compound  symmetry  functional  volume [Å^3/atom]  experiment
YSe (yttrium monoselenide)  F-43m, No. 216  SevenNet-l3i5 (machine-learned potential)  33.3  YSe (Fm-3m): volume = 23.19 Å³/atom (diffraction)
La$_{2}$NiAl$_{4}$Ge$_{2}$  I4/mmm, No. 139  DFT-r2SCAN  20.1  -
LuFe$_{2}$CoC  P4/mmm, No. 123  r2SCAN+rVV10  12.4  -
Ta$_{7}$Mo  P4/mmm, No. 123  DFT-PBEsol  17.3  -